DFT results

A 2D slab of TiWSe₄ was studied in r2SCAN, where its D(E) averaged from about 0.4 eV below to about 0.4 eV above EF equals 0.440 states/eV per atom. Ta₂HfC₃(010) in No. 71 (4.5 Å slab) was studied in PBEsol, where its D(E) averaged from about 0.2 eV below to about 0.2 eV above EF equals 0.407 states/eV per atom. Within PBE+D3(BJ), a sheet of PbSiN2 in P3m1 (1 layer) (remark: doubtful) is found to have a VBM depth below vacuum of 6.0 eV. Neutral interstitial H (Hᵢ) in TiHfMg₄O₈ in No. 12 (28-atom simulation cell) was studied in r2SCAN (remark: doubtful), where its net magnetic moment of the simulation cell (spin only) equals 1 μB and its max. atomic spin moment ms equals 0.341 μB. Pt substituting for Fe in Co4Al3Fe in Im-3m (1 in 4) was studied in r2SCAN, where its D(E) averaged from about 0.4 eV below to about 0.4 eV above EF equals 0.407 states/eV per atom, its spin polarization ratio near the Fermi energy equals 28.41 %, its net magnetic moment of the simulation cell (spin only) equals 18.24 μB and its max. atomic spin moment ms equals 2.865 μB. Within LDA, rutile VO₂ in No. 136 is found to have a magnetic moment per atom of 0.3 μB per atom. TiP-type ZrAs(112̄0) (9.5 Å slab) was studied in LDA, where its D(E) averaged from about 0.2 eV below to about 0.2 eV above EF equals 0.575 states/eV per atom. As measured, Au (Fm-3m) has a shear modulus of 28 GPa (hard), a Young's modulus of 79 GPa (annealed), a C11 of 192.44 GPa (single crystal, 296.5 K), a C12 of 157 GPa (fcc) and a C44 of 42 GPa (cubic, single crystal, 296.5 K). Au was studied in MACE-MPA-0 (machine-learned potential), where its GH equals 19.48 GPa, its Hill Young's modulus EH equals 55.76 GPa, its C11 equals 151.0 GPa, its C12 equals 127.3 GPa, its C44 equals 27.17 GPa and its max. Γ phonon freq. (computed cell) equals 129.2 1/cm. A neutral As interstitial in In3P2As in Pmm2 (24-atom cell) was studied in r2SCAN, where its max. displacement of host atoms equals 1.396 Å. When undoped TiO2 (rutile, P42/mnm) is measured, the band gap is 3.03 eV. Within HSE06, Ta substituting for Ti in rutile TiO2 in P42/mnm (under -1% of biaxial strain in the (001) plane, 12.5% Ta) is found to have a theoretical largest Eg near the Fermi energy of 3.378 eV and a theoretical HOMO-LUMO gap of 0.000 eV. Within PBE+D3(BJ), BiSbSe2Te in R3m is found to have a conduction-band effective mass of 0.12 m_e. HfGeSiN₄ in No. 9 was studied in PET-OMAD-S (machine-learned potential), where its formation energy per atom equals -0.9 eV/atom. SnRbCsI₆ in No. 216 was studied in PBE, where its formation energy per atom equals -1.0 eV/atom. Within PET-OMat-S (machine-learned potential), a neutral Zn vacancy in LaTh3Zn2 in Fmm2 (24-atom cell, from the pure elements) is found to have a formation energy of 1.3 eV. Within PET-OMat-S+D3(BJ) (machine-learned potential), Al₂GaAsSb₂ in No. 156 is found to have a formation energy per atom of -0.1 eV/atom. Within HSE03, the (11-20) surface of ScGaN2 in P3m1 (10.1 Å film) is found to have a VBM depth below vacuum of 4.8 eV. Within PBE, a neutral Cu vacancy in Mo2Ag2Cu in I4mm (25-atom cell) is found to have a mean outward displacement of first-shell atoms from the defect site of -0.022 Å and a max. displacement of host atoms of 0.074 Å. Within HSE06, a 2D slab of ordered Sn₀.₂₅Ge₀.₇₅S (remark: doubtful) is found to have an E_vac − E_CBM of 3.2 eV. Cl on the S site (Cl_{S}) (site 7 of 7) in ordered WS₁.₇₅Se₀.₂₅ in No. 156 (1 out of 21) was studied in r2SCAN+D3(BJ), where its substitution energy equals 1.6 eV. Within TPSS, Al₂NP in No. 160 is found to have a theoretical HOMO-LUMO gap of 0.000 eV. The (10-10) surface of lonsdaleite (C) in P63/mmc (13.1 Å film, hydrogen-capped) was studied in r2SCAN, where its VBM depth below vacuum equals 2.9 eV. Within r2SCAN, the (111) surface of fluorite-type Al2Cu in Fm-3m (16.5 Å film) is found to have an average nearest-neighbor distance ⟨dNN⟩ of 2.467 Å, a geometric slab thickness excluding atomic radii of 14.66 Å and a shortest interatomic distance of 2.434 Å. Within r2SCAN+rVV10, a 2D slab of CdI2-type NiO₂ (3 ML) is found to have a cleavage energy of 0.4 J/m2. Within r2SCAN, ordered CdSe₀.₅S₀.₅(100) in No. 31 (8.6 Å slab) is found to have a VBM depth below vacuum of 6.1 eV. The (11-20) surface of CaHfO2F2 in R3m (3.7 Å film) was studied in HSE06@PBE, where its theoretical band gap equals 6.2 eV. A 2D slab of 3R-WS₂ (1L nanosheet) was studied in LDA, where its E_vac − E_CBM equals 4.0 eV. Ag on the Ru site (Ag_{Ru}) in marcasite-type RuSb₂ in No. 58 (1 out of 8) was studied in vdW-DF-cx, where its theoretical HOMO-LUMO gap equals 0.000 eV. When bulk GeS0.5Se0.5 (alloy, Pnma) is measured, the smallest direct gap is 1.38 eV (polarised absorption and photoreflectance). Within HSE06@PBE, a 2D slab of ordered GeS₀.₅Se₀.₅ in No. 11 (2 ML) is found to have a theoretical smallest direct gap of 1.975 eV. Within PBEsol, Br substituting for S (site 1 of 2) in a sheet of Hf3S4Se2 (8.33% Br) (remark: doubtful) is found to have a net magnetic moment of the simulation cell (spin only) of 0.461 μB and a max. atomic spin moment ms of 0.028 μB. Cu₃Ni(110) in No. 47 (4.1 Å slab) was studied in PBE (remark: doubtful), where its D(E) averaged from about 0.2 eV below to about 0.2 eV above EF equals 0.661 states/eV per atom. Experiment gives GaAl2N3 (alloy, P63mc) a band gap of 4.87 eV (film, optical transmittance and reflectance). Within PBEsol, the (11-20) surface of GaAl2N3 in P-3m1 (7.3 Å film) is found to have a theoretical band gap of 0.2 eV. As measured, In0.25Ga0.75As (alloy, F-43m) has a band gap of 1.18 eV (film, strained on GaAs, optical measurement). Al on the Ga site (Al_{Ga}) (site 1 of 2) in ordered In₀.₂₅Ga₀.₇₅As in No. 38 (1 out of 12) was studied in r2SCAN, where its theoretical largest Eg near the Fermi energy equals 0.469 eV and its theoretical HOMO-LUMO gap equals 0.469 eV.